Simulation summary

DFT (r2SCAN) run on Na3SbO4 [P4122] finished: calculated band gap = 3.0 eV
TM run on In5GaSb6 [C2], (100) surface, 13.7 Å film finished: calculated band gap = 0.6 eV
HSEsol run on CaCu2As2 [P4/nmm], (100) surface, 6.2 Å film finished: calculated band gap = 0.0 eV
hybrid DFT (HSE06) run on Hf3Zr6Ti3Fe2Se4 [P31m] finished: calculated band gap = 0.0 eV
hybrid DFT (HSE06) run on Mg3Y3Pd2Au [P-62m] finished: calculated band gap = 0.0 eV
optB86b-vdW run on AgFeAsO4 [I-4] finished: calculated band gap = 0.0 eV
r²SCAN+SOC run on ScRhAs [P-62m] finished: calculated band gap = 0.0 eV
HISS run on HfSn2S2Te3Se [P1] finished: calculated band gap = 0.0 eV
PBEsol+SOC run on Ni7Ru [P-6m2] finished: calculated band gap = 0.0 eV
hybrid DFT (HSE06) run on InAl3P2As2 [R3m], (11-20) surface, 6.0 Å film finished: calculated band gap = 1.1 eV
hybrid DFT (HSE06) run on Pb3SnS3Se [R3m] finished: calculated band gap = 0.5 eV
hybrid DFT (HSE06) run on Co4Pt3Ni [Immm], (010) slab, 3.7 Å film finished: calculated band gap = 0.0 eV
HISS run on CdGa2HfO6 [P-3m1], (11-20) slab, 3.4 Å film finished: calculated band gap = 4.9 eV
DFT (PBEsol) run on half-Heusler MgPdSb [F-43m] finished: calculated band gap = 0.0 eV
DFT (PBEsol) run on MgZnHg2STe3 [Pm] finished: calculated band gap = 0.0 eV
DFT (LDA) run on SrAuIn [Pnma], (010) slab, 7.1 Å film finished: calculated band gap = 0.0 eV
DFT (r2SCAN) run on Ti3Pd4Sb4 [I-42m] finished: calculated band gap = 0.8 eV
hybrid DFT (HSE06) run on Hg2Zn3Se4Te [Imm2], (010) surface, 6.3 Å film finished: calculated band gap = 1.3 eV
hybrid DFT (HSE06) run on ordered Mg0.5Hg0.5Se [I-42d], (110) slab, 10.6 Å film finished: calculated band gap = 2.2 eV
GAM run on LaPd5Ag2 [I4/mmm] finished: calculated band gap = 0.0 eV
PBEsol+D3 run on La3AuS6 [P-1], (110) slab, 3.6 Å film finished: calculated band gap = 0.9 eV
DFT (r2SCAN) run on CoNi4 [I4/m], (110) surface, 7.8 Å film finished: calculated band gap = 0.0 eV
hybrid DFT (HSE06) run on In2BiSe [Fddd] finished: calculated band gap = 0.0 eV
rVV10 run on 14H polytype of plumbous iodide, 2D sheet, 1 layer finished: calculated band gap = 2.4 eV [lab value: PbI2 (R-3m): band gap 2.8 eV (film, 2 layers, scanning tunnelling spectroscopy)]